First-principles data

DFT-PBEsol predicts that rutile-type CaBr2 (+2% axial strain in the [110] direction) has a calculated band gap of 4.33 eV. HSE06@PBE gives orthorhombic InB7N8 (Amm2, orthorhombic) a calculated band gap of 2.30 eV. DFT-PBE predicts that tetragonal NaAuZnO2 (I4mm, tetragonal) (at a pressure of 7.5 GPa) has a calculated band gap of 0.00 eV. GW (G0W0 from PBE) gives GeSiO4 (Cmmm) a calculated band gap of 5.54 eV. Experiment gives MgO (Fm-3m) a band gap of 7.8 eV. HSEsol gives wurtzite MgO a calculated band gap of 4.90 eV. GFN1-xTB (tight binding) gives monoclinic SnSi5C3Ge3 (Cm, monoclinic) a calculated band gap of 0.00 eV. BLYP gives monoclinic SrCaCd4As4 (C2/m, monoclinic) (using the SrCaCd4Sb4 cell parameters) a calculated band gap of 0.00 eV. HSE06@PBE gives monoclinic LaY2LuO6 (Pm, monoclinic) (+6.75% shear, axes [001] and [010]) a calculated band gap of 5.79 eV.